Calculated properties

Q: What does band alignment in G0W0 (on r²SCAN's bands) give for the (1-10) surface of Ca3As2S6 (space group P-1) (against: CdTe)?
A: The G₀W₀ ionisation potential (IP) is 5.36 eV, the electron affinity χ at the G_0W_0 level is 2.16 eV, the E_CBM − E_CBM(CdTe) at the G₀W₀ level is 2.33 eV, the G0W0 hole injection barrier from CdTe is -0.93 eV and the limiting band-offset barrier for carriers from CdTe (G₀W₀) is -0.93 eV.

Q: What does r2SCAN give for C7 Ta3 Y4 (space group R-3m, No. 166)?
A: The modulus of rigidity is 145 GPa and the Young's modulus of elasticity is 351 GPa.

Task: estimate the r²SCAN+U ΔSCF, scaled to measurement result for SrCa3Lu8O16 (space group P-4m2).
Answer: estimated lowest 4f→5d absorption energy of Ce³⁺ 3.53 eV

Q: What does r2SCAN give for ordered Zr0.5Ti0.5Co (space group Fm-3m, No. 225)?
A: The cell volume per atom is 15.0 A^3/atom.

Task: estimate the PET-MAD corrected by r²SCAN, by classical dynamics result for B1 La1 O3 (space group Pnma, No. 62) (element: O, temperature: 1200, vacancies: 2) (remark: perhaps an upper limit).
Answer: log₁₀ D*(O) (value or upper bound, 1200 K, 2% O vacancies, MD with a DFT-corrected MLIP) -7.58 cm²/s

Task: estimate the r²SCAN+rVV10 result for Co1 Zn3 (space group I4/mmm, No. 139).
Answer: cell volume per atom 12.6 A^3/atom

Q: What does r2SCAN give for As2 Hf2 Pd1 Ru1(112) surface (space group I-42d, No. 122) (remark: may be polar)?
A: The E_surf is 1.76 J/m2.

Task: estimate the r2SCAN result for Fe2 Ni13 Te1 (space group P4/mmm, No. 123).
Answer: cell volume per atom 11.3 A^3/atom

Task: estimate the HSE06 result for RbCl·H2O (space group Pmm2, No. 25).
Answer: computed smallest direct band-gap energy Eg,dir 6.15 eV

Experiment gives Al (Fm-3m) a cohesive energy of 330 kJ/mol. Experiment gives Al (cubic, Fm-3m) a density of 2.7 g/cm³ (293 K).
Q: What does r2SCAN give for Al (space group Cm, No. 8)?
A: The mass per unit volume is 2.53 g cm⁻³, the signed distance to the hull of all other phases (positive above) is 64 meV per atom, the cohesive energy of the solid is 3.53 eV atom⁻¹ and the electronic density of states at the Fermi level N(EF) is 0.36 per eV per atom.

Q: What does r2SCAN give for Hf1 Nb4 Sb1 Si2 (space group C2/m, No. 12)?
A: The modulus of rigidity is 108 GPa and the Young's modulus of elasticity is 269 GPa.

Task: estimate the LAK result for N3 Sc2 Ti1 (space group P4/nmm, No. 129).
Answer: E_f -1.95 eV atom⁻¹

Task: estimate the r2SCAN result for Ru1 Sb2 (space group Pa-3, No. 205).
Answer: modulus of rigidity 14.4 GPa and Young's modulus of elasticity 41.5 GPa

When GeSe0.75S0.25 (alloy, Pnma) is measured, the band gap is 1.27 eV (nanostructure, diffuse reflectance).
Task: estimate the HSE06 result for ordered GeSe0.75S0.25 (space group Pm, No. 6).
Answer: computed smallest direct band-gap energy Eg,dir 1.48 eV and computed band gap in the presence of spin-orbit coupling 1.46 eV

Task: estimate the r2SCAN result for Be1 Li2 Pd2 (space group R-3m, No. 166).
Answer: bulk elastic modulus 88 GPa

Q: What does r2SCAN give for Cr3 Hf1 In2 Se16 Ti2 Tl4 (space group C2, No. 5)?
A: The cell volume per atom is 27.1 A^3/atom.

Task: estimate the r²SCAN+rVV10 result for Cu1 Se4 Tl2 V1(10-1) surface (space group P2/c, No. 13).
Answer: E_surf 0.27 J/m2

Q: What does the RPA on parting layers (on PBEsol's orbitals, with rev-vdW-DF2's spacing and relaxation) give for As2 Ge3 Te6 (space group P63mc, No. 186)?
A: The exfoliation energy in the random phase approximation is 17.8 meV/Å^2.

Q: What does PBEsol give for Be2 Er1 Rh3 (space group Imma, No. 74) (remark: 4f moments left out)?
A: The magnetization M is 0.00 μB/atom.

Q: What does r2SCAN give for Hf3 N40 Nb1 Zn19 Zr16 (space group Cm, No. 8)?
A: The E_f is -1.09 eV atom⁻¹.

Task: estimate the r²SCAN+rVV10 result for Cr1 Te3 V2 (space group Cmcm, No. 63).
Answer: cell volume per atom 22.7 A^3/atom

Task: estimate the r2SCAN result for O4 Sn1 W1 (space group Pnna, No. 52).
Answer: degree of elongation of the equilibrium particle shape 1.16, flatness of the minimum-surface-energy crystal shape 1.05, surface area fraction of the dominant form on the equilibrium crystal shape 46 %, ⟨γ⟩_Wulff 0.38 J/m2, 5 nm particle formation energy -1.980 eV atom⁻¹ and Wadell sphericity of the Wulff polyhedron 0.91

When HfO2 (phase not stated) is measured, the linear thermal expansion coefficient is 6.8 10⁻⁶/K.
Task: estimate the r2SCAN result for orthorhombic-I HfO2 (space group Pbca, No. 61).
Answer: orientationally averaged coefficient of linear thermal expansion αL at 300 K from fully quasiharmonic r²SCAN calculations 5.9 ×10⁻⁶ K⁻¹ and fraction of the positive contribution to thermal expansion canceled by modes with negative Grüneisen parameters at 300 K (r2SCAN) 0.00 %

Task: estimate the r2SCAN result for Ge2 P1 Si9 Zr6 (space group Cmcm, No. 63).
Answer: bulk elastic modulus 129 GPa

Q: What does r2SCAN give for Ba6 Cu3 Ge4 Li7 Mg1 S24 Si2 (space group P1, No. 1)?
A: The E_f is -1.37 eV atom⁻¹.

Q: What does r²SCAN, with faces that a learned potential relaxed and DFT didn't give for I1 Ni2 Si2 Y3 (space group P63/mmc, No. 194)?
A: The formation energy of a 5 nm nanoparticle from MLIP-relaxed slabs (no DFT relaxation) is -0.793 eV atom⁻¹.

Q: What does r2SCAN give for Hf12TlPbGe4C6 (space group P-6)?
A: The modulus of rigidity is 99 GPa and the Young's modulus of elasticity is 245 GPa.

Task: estimate the HSEsol result for H4 Mg2 O10 Pt2 Sn1 (space group R-3, No. 148).
Answer: computed E_gap 3.96 eV

Task: estimate the HSE06 result for Sb2SiO5 (space group Cmc21).
Answer: computed smallest direct band-gap energy Eg,dir 4.37 eV

Task: estimate the r²SCAN+rVV10 result for the (11-23) surface of K2Ag (space group P63/mmc).
Answer: E_surf 0.05 J/m2

Q: What does r²SCAN+rVV10 give for S5 Te1 W3 (space group C2/m, No. 12)?
A: The cell volume per atom is 19.5 A^3/atom.

Q: What does r2SCAN give for Cu6 Hf1 Se4 Te4 W1 (space group F-43m, No. 216)?
A: The bulk elastic modulus is 36 GPa.